Calculated properties

compound  symmetry  system  measured  functional  remark  result
In6As2PSb3  P31m  -  -  PBE  -  highest Γ-point phonon frequency of the simulation cell 281.5 cm-1; E_mix (ref. In2PSb and In2AsSb, both P3m1) -0.907 meV per atom
Ge4SSeTe2  Pm  neutral Te-on-Se antisite, 32-atom cell, from the pure elements  -  r2SCAN+rVV10  doubtful: it includes the strain energy of another functional's geometry  ΔEf 0.27 eV
SrHfO3  Pnma  P substituting for O (site 2 of 2), 4.17% P  -  PBEsol  -  unit cell dimension a 5.749 Å; lattice parameter b 8.406 Å; lattice parameter c 5.749 Å; average distance from the dopant site to its 2 nearest neighbors 2.443 Å; volume change per atom 3.535 %
Hf3Zr2N5  R-3m  neutral N vacancy (site 2 of 3), 30-atom cell  -  r2SCAN+SOC  -  density of electronic states g(E) within roughly 0.4 eV on either side of the Fermi level 0.325 states/eV per atom
P1 S3 Zn1  C2/m  -  optical gap = 3.3 eV (taking the gap as direct, at room temperature, from a Tauc plot of absorption, on a single crystal)  HSE06@PBE  -  calculated Eg 3.17 eV
ordered WGe0.5Si1.5  Cmmm  neutral H_i center, 24-atom cell  -  PW91  -  density of electronic states g(E) within roughly 0.4 eV on either side of the Fermi level 0.170 states/eV per atom
Zr2Co2In  P4/mbm  Na substituting for Zr, 25% Na  -  PBE  -  unit cell dimension a 7.127 Å; lattice parameter c 3.445 Å; average distance from the dopant site to its 6 nearest neighbors 2.856 Å; volume change per atom 2.173 %
Ge1 Mg1 O6 Si2  R3  -  -  LDA  -  average electron effective mass 1.16 m0